Calculated properties

With PET-OMAD-S (machine-learned potential), we obtain for BiAsTe (Pnma) a formation energy of -0.05 eV per atom.
With GGA-PBEsol, we obtain for ordered Ba0.5Sr0.5FeO3 (P4/mmm) a formation energy of -2.07 eV per atom.
Calculations on Pb2FeLiO6 (I4/m) with r2SCAN+rVV10 (remark: doubtful: it includes the strain energy of another functional's geometry) yield a formation energy of -1.32 eV per atom.
With rSCAN, we obtain for CuAgBa2Te2F2 (P-4m2) (remark: doubtful: it includes the strain energy of another functional's geometry) a formation energy of -2.12 eV per atom.
Calculations on Y2NdO4Cl (P4/mmm) with BEEF-vdW yield a formation energy of -3.28 eV per atom.
Calculations on ordered Mo0.25W0.75Te2 (P-1) with r2SCAN+D3(BJ) yield a formation energy of -0.16 eV per atom.
With GGA-PBEsol, we obtain for NiTa5 (Cmmm) a formation energy of -0.01 eV per atom.
With DFT-LDA, we obtain for MnBaSb (P4/nmm) (remark: not the ground state) a formation energy of -0.24 eV per atom.
With r²SCAN, we obtain for thortveitite-type Mg2As2O7 (C2/m) a formation energy of -2.09 eV per atom.
Calculations on PtReS2Se2 (Cm) with rev-vdW-DF2 yield a formation energy of -0.21 eV per atom.
Calculations on Ag5Co6Nb (Cmmm) with GGA-PBEsol yield a formation energy of 0.39 eV per atom.
With GGA-PBEsol, we obtain for Cd2SnPb3Te6 (P3m1) a formation energy of -0.32 eV per atom.
With GGA-PBEsol, we obtain for B2 quicklime a formation energy of -2.60 eV per atom. In the lab, CaO (Fm-3m) shows a formation enthalpy of -635 kJ/mol (298 K, Kubaschewski thermochemical tables).
With N12, we obtain for Ge2Si7C3 (Cm) (remark: doubtful: it includes the strain energy of another functional's geometry) a formation energy of 0.27 eV per atom.
Calculations on CuAgSe3 (C2) with r²SCAN yield a formation energy of -0.02 eV per atom.
With MACE-MPA-0 (machine-learned potential), we obtain for Ni6CrSb (P4/mmm) a formation energy of -0.05 eV per atom.
With GGA-PBEsol, we obtain for Ge7C3 (Cm) a formation energy of 0.52 eV per atom.
With revTPSS, we obtain for SnBiPd (R3m) (remark: doubtful: it includes the strain energy of another functional's geometry) a formation energy of -0.20 eV per atom.
Calculations on Zr2BAs (Cmcm) with SCAN+rVV10 (remark: doubtful: it includes the strain energy of another functional's geometry) yield a formation energy of -0.87 eV per atom.
Calculations on HgCu2GeTe4 (Aem2) with MS-PBEl (remark: doubtful: it includes the strain energy of another functional's geometry) yield a formation energy of -0.07 eV per atom.
Calculations on ordered Si0.5Ge0.5 (I-4m2) with AM05 yield a formation energy of 0.22 eV per atom.
Calculations on Sn7Si2C3 (Cm) with OFR2 (remark: doubtful: it includes the strain energy of another functional's geometry) yield a formation energy of 0.58 eV per atom.
Calculations on IrTi2 (Fd-3m) with r²SCAN (remark: doubtful: it includes the strain energy of another functional's geometry) yield a formation energy of -0.71 eV per atom.
With optB88-vdW, we obtain for CuPdTi4 (Cmmm) (remark: doubtful: it includes the strain energy of another functional's geometry) a formation energy of -0.29 eV per atom.
With DFT-LDA, we obtain for Cu4IrW (F-43m) a formation energy of 0.09 eV per atom.
Calculations on BaMg2AsBi (Cm) (Cm chemical order, 61% hetero-pairs) with PET-OMat-S (machine-learned potential) yield a formation energy of -0.74 eV per atom.
Calculations on VIr4Si5 (P3m1) with r²SCAN yield a formation energy of -0.55 eV per atom.
Calculations on Hf4CO (Imma) with MS-B86bl (remark: doubtful: it includes the strain energy of another functional's geometry) yield a formation energy of -1.10 eV per atom.
Calculations on Sc3RuIr2Ga3 (P-62m) with DFT-LDA (remark: doubtful: it includes the strain energy of another functional's geometry) yield a formation energy of -0.80 eV per atom.
With GGA-PBEsol, we obtain for Ti3TaCo4Ga4 (Pmm2) a formation energy of -0.29 eV per atom.
With rev-vdW-DF2, we obtain for PtZrTiSe6 (Cm) a formation energy of -0.93 eV per atom.
With HSE, we obtain for AuUP2 (I4/mmm) (remark: doubtful: it includes the strain energy of another functional's geometry) a formation energy of -0.68 eV per atom.